DFT results

| Formula | Space group | Case | Theory | Remark | ΔEf [eV/atom] | measured |
|---|---|---|---|---|---|---|
| ZrHf4Se10 | C2/m, No. 12 | isolated sheet, number of layers: 1 | rev-vdW-DF2 | - | -1.3 | - |
| ZnMg2 | I4/mmm, No. 139 | - | PET-OMAD-S (machine-learned potential) | - | 0.0 | - |
| Rb2SBr3I3 | R3m | - | PW91 | doubtful: it includes the strain energy of another functional's geometry | -0.8 | - |
| AlInPAs | R3m, No. 160 | - | DFT (PBEsol) | doubtful: it includes the strain energy of another functional's geometry | -0.3 | - |
| WGeSi | I4mm | - | optB86b-vdW | doubtful: it includes the strain energy of another functional's geometry | -0.1 | - |
| Sn2SeTe | R-3m | - | PET-OMAD-S (machine-learned potential) | - | -0.4 | - |
| GaAlIn2O6 | Cm, No. 8 | - | LAK | doubtful: it includes the strain energy of another functional's geometry | -2.4 | - |
| GeSb2Se4 | R3m, No. 160 | - | AM05 | doubtful: it includes the strain energy of another functional's geometry | -0.2 | - |
| NiLaBN | P4/nmm, No. 129 | - | RPBE | doubtful: it includes the strain energy of another functional's geometry | -0.9 | - |
| Ta3CoS6 | P6322, No. 182 | - | PET-OMat-S (machine-learned potential) | - | -1.0 | - |
| CdMgNa4Cl8 | P2/m, No. 10 | - | TPSS | doubtful: it includes the strain energy of another functional's geometry | -1.7 | - |
| GaAl2AsSb2 | Imm2 | - | rSCAN | doubtful: it includes the strain energy of another functional's geometry | -0.3 | - |
| Pt5La | P6/mmm, No. 191 | - | r2SCAN+SOC | doubtful: it includes the strain energy of another functional's geometry | -0.8 | - |
| SnGeS2Se2 | Pm, No. 6 | - | SevenNet-0 (machine-learned potential) | doubtful: it includes the strain energy of another functional's geometry | -0.3 | - |
| Ge4TeSe3 | - | isolated sheet | DFT (PBE) | - | -0.1 | - |
| PdWSi | Pnma, No. 62 | - | PET-MAD-S 1.6 (machine-learned potential) | doubtful: it relaxed to a cell whose proportions differ from the given one's by over 8% | -0.2 | - |
| AlInO3 | Cm, No. 8 | - | DFT (r2SCAN) | - | -2.4 | - |
| Ni2SiGe | Pmc21, No. 26 | - | DFT (PBEsol) | doubtful: it includes the strain energy of another functional's geometry | -0.5 | - |
| RhTi | R-3m, No. 166 | - | vdW-DF-cx | doubtful: it includes the strain energy of another functional's geometry | -0.5 | RhTi (phase not stated): formation enthalpy = -143 kJ/mol (calorimetry at 1400 K, high-temperature mixing calorimetry) |
| InGa4P3As2 | R3m | - | MACE-MPA-0+D3(BJ) (machine-learned potential) | - | -0.3 | - |
| α-SnO | P4/nmm, No. 129 | - | r2SCAN+rVV10 | - | -1.4 | formation enthalpy = -285.8 kJ/mol, or -1.481 eV/atom (298 K, Barin thermochemical tables) |
| ReMoS4 | Cm, No. 8 | isolated sheet, number of layers: 1 | PBE+D3(BJ) | - | -0.6 | - |
| GaAl2In3N6 | P31m, No. 157 | - | DFT (r2SCAN) | - | -0.6 | - |
| TiWGe2Si2 | F222 | - | r2SCAN+D3(BJ)-ATM | - | -0.2 | - |